Simulation summary

compound, space group, system, experiment, theory, remark, result
Al₂AsPO₈, "P222, orthorhombic", -, -, PBE+D3, -, conduction-band effective mass 0.68 m₀
Ca2TiRuO6, P4/mmm, on the lattice of Sr2TiRuO6, -, PBE, -, average distance from each atom to its closest neighbor 2.120 Å; Ca-site bond length averaged over the 12 nearest neighbours 2.788 Å
lanthanum titanium trioxide, "P3̄m1, trigonal", at 5 GPa, "LaTiO3 (orthorhombic perovskite, Pnma) at ambient pressure: band gap 0.2 eV (Mott gap)", PBE, -, theoretical VBM–CBM gap 0.00 eV
GeSi3O8, P2/m, +2% biaxial strain in the (010) plane, -, rigid-ion Morse (force field), -, mean atomic volume 8.8 A^3/atom
Ti₃MoN₄, "Cmmm, orthorhombic", -, -, PET-OMat-S (machine-learned potential), -, enthalpy of formation -1.39 eV/atom
wurtzite MgS, P63mc, -, -, PBE, -, theoretical smallest valence-to-conduction band gap at the same k-point 3.385 eV
CoNi3GeSi3, Pm, -, -, PBEsol, -, mean density of states in a window of roughly ±0.2 eV centred on EF 0.292 states/eV per atom
TiVC₂, "R3̄m, rhombohedral", -, -, PET-OMAD-S (machine-learned potential), -, mean atomic volume 9.2 A^3/atom
SnBiSbTe4, -, "sheet, +3% biaxial strain in its plane", -, PBEsol, -, ionization potential (IP) 5.21 eV
ordered Cd₀.₅Mg₀.₅S₀.₅Se₀.₅, "P3m1, trigonal", +1.5% biaxial strain in the (0001) plane, -, revTPSS, -, E_strained − E_unstrained 2.800 meV/atom; ⟨σ∥⟩ (tension positive) 1.174 GPa
tungsten mononitride, "P6₃/mmc, hexagonal", -, -, revPBE, doubtful: it includes the strain energy of another functional's geometry, energy per atom referenced to the P63mc structure -5.21 meV/atom
CsCl, P63/mmc, -, CsCl (Pm-3m): volume 34.84 Å³/atom (diffraction), PET-MAD-S 1.6 (machine-learned potential), -, mean atomic volume 52.4 A^3/atom
ZrCrMnOs, "I4̄m2, tetragonal", on the lattice of ZrMoMnOs, -, LDA, doubtful, mean density of states in a window of roughly ±0.4 eV centred on EF 1.296 states/eV per atom; spin polarisation near the Fermi level 39.24 %; largest local magnetic moment (spin contribution) 2.028 μB
zirconium(III) nitride, "P6₃/mmc, hexagonal", -, -, LDA (VWN), doubtful, mean Fermi velocity ⟨vF⟩ 5.834 10⁵ m/s
LiCuS2, Pnnm, -1.5% biaxial strain in the (010) plane, -, PET-OMAD-S+D3(BJ) (machine-learned potential), -, mean atomic volume 14.3 A^3/atom
NbMo2VS8, P-6m2, -, -, PBE+D3(BJ), -, mean atomic volume 17.4 A^3/atom